Within PBEsol, SnSiO4 (Cmmm) (-4.5% biaxial strain in the (001) plane) is found to have a volume per atom of 9.4 A^3/atom. MgHg$_2$Zn$_2$Te$_5$ (Imm2) was studied in PET-OMAD-S (machine-learned potential), where its minimum optical phonon frequency ω$_{min}$ at the Γ point (imaginary modes negative) equals 15.08 cm⁻¹. KNaCaSn (F-43m) was studied in PET-OMat-S (machine-learned potential), where its minimum optical phonon frequency ω$_{min}$ at the Γ point (imaginary modes negative) equals 87.31 cm⁻¹. monoclinic WP$_2$ (+3% (100) biaxial strain) was studied in r2SCAN (remark: without LO-TO splitting), where its highest Γ-point phonon frequency equals 474 cm⁻¹. Experiment gives unstrained WP2 (C2/m) a highest zone-centre phonon of 508 cm⁻¹ (single crystal, Raman scattering). Within MS2, GaAlP2 (R3m) is found to have a formation energy of -0.59 eV atom⁻¹. Within RPA@r2SCAN, In$_3$AlN$_3$As (P3m1) is found to have a formation energy of -0.18 eV atom⁻¹. Within r2SCAN+D3(BJ), Hf3AgGa2 (P4/mmm) is found to have a formation energy of -0.30 eV atom⁻¹. Within PET-OMat-S (machine-learned potential), Pd$_5$Hg (Cmmm) is found to have a bulk modulus B$_0$ of 146 GPa. Cs2MoOF5 (I4mm) was studied in LDA (remark: doubtful), where its hole effective mass (harmonic mean over directions) equals 8.751 mₑ. NbW$_4$TiC$_6$ (P-6m2) was studied in PBEsol (remark: without LO-TO splitting), where its highest Γ-point phonon frequency equals 744 cm⁻¹. BeMg$_3$Se$_2$Te$_2$ (Pmm2) was studied in PBEsol, where its CBM effective mass equals 0.20 mₑ. Within r2SCAN, GeSi6C (R3m) (at 15 GPa) is found to have a lattice parameter a of 3.555 angstrom, a unit-cell edge length c of 35.40 angstrom, a ρ of 3.254 g/cm^3, a mean distance to the closest neighbouring atom of 2.119 angstrom, a shortest Ge–neighbor distance in the first coordination shell of 2.128 angstrom and a maximum distance from Ge to its first-shell neighbors of 2.308 angstrom. Within r2SCAN, RbKBaSrI$_6$ (R3) is found to have a static k value of 5.8. Within PET-MAD-S 1.6 (machine-learned potential), HfZrGe$_2$O$_8$ (I-4m2) is found to have an elastic stiffness constant C$_{44}$ of 92.91 GPa, a Poisson's ratio (Voigt–Reuss–Hill average) of 0.310, an isotropic aggregate V$_P$ of 7.252 km s⁻¹, a transverse elastic wave velocity in the polycrystal of 3.802 km s⁻¹ and a Θ$_D$ (elastic) of 557.8 K. Within HSE06, Ra2LaPO6 (Fm-3m) is found to have a theoretical electronic band gap of 6.01 eV. alpha-Ti (P6$_3$/mmc) (sheared by +1.5% between the [11-20] and [1-100] axes) was studied in PBEsol, where its electronic density of states near the Fermi level (within about 0.2 eV) equals 1.136 states/eV per atom, its mean Fermi speed equals 2.683 10⁵ m/s, its E$_{strain}$ equals 0.750 meV/atom and its σ$_{shear}$ equals 0.775 GPa.